First-principles data

HSE predicts that tetragonal KNbO₃ (under uniaxial strain of -3% in the [001] direction) has a calculated band gap of 2.91 eV. r2SCAN+rVV10 predicts that ZnCdAs₂P₂ [P1] has a calculated band gap of 1.00 eV. r²SCAN predicts that Pt₂Ge₂TeS [P2₁] has a calculated band gap of 0.33 eV. r²SCAN predicts that CaNi₂LiZn₂ [P3̄m1] has a calculated band gap of 0.00 eV. HSE06@PBE gives vacancy-ordered double perovskite Rb₂TeBr₆ [Fm3̄m] (same cell size and shape as Cs₂TeBr₆) a calculated band gap of 2.71 eV. In the lab, unstrained Rb2TeBr6 (Fm-3m) shows an optical gap of 2.07 eV (powder, UV-visible absorption edge). PBE0-1/3 predicts that Cd2Hg4TeS3Se2 [P1] has a calculated band gap of 1.82 eV. r²SCAN gives Fr₂CsK₃Cl₆ [C2/m] (same cell size and shape as Fr₂CsK₃Br₆) a calculated band gap of 4.94 eV. DD-RSH-CAM+SOC gives BeZn₃Te₄ [P4̄m2] (ε_biax = -1.2% in the (100) plane) a calculated band gap of 2.53 eV. AM05 predicts that lithium niobite (LiNbO₂) (-3% uniaxial deformation along [112̄0], cell otherwise fixed) has a calculated band gap of 1.51 eV. DD-RSH-CAM gives AgLaTe₂ [R3̄m] a calculated band gap of 1.63 eV. r2SCAN+rVV10 predicts that BaFe₂PAs [I4mm] (under uniaxial strain of +0.75% in the [100] direction) has a calculated band gap of 0.00 eV. LDA+U gives NaFeO6Cl [P312] a calculated band gap of 1.31 eV. DFT-LDA predicts that Cu₃TaSe₄ [P4̄3m] (same cell size and shape as Cu₃AsSe₄) has a calculated band gap of 0.30 eV. As measured, unstrained Cu3TaSe4 (P-43m) has a band gap of 2.35 eV. PBEsol+SOC gives TiFe2Cr [P4/mmm] a calculated band gap of 0.00 eV. GGA-PBEsol predicts that Co₂NiAl₃ [C2/m] (ε_biax = -4.5% in the (001) plane) has a calculated band gap of 0.00 eV. TASK gives InAl₂NP₂ [I4̄m2] (under uniaxial strain of -3% in the [001] direction) a calculated band gap of 1.39 eV.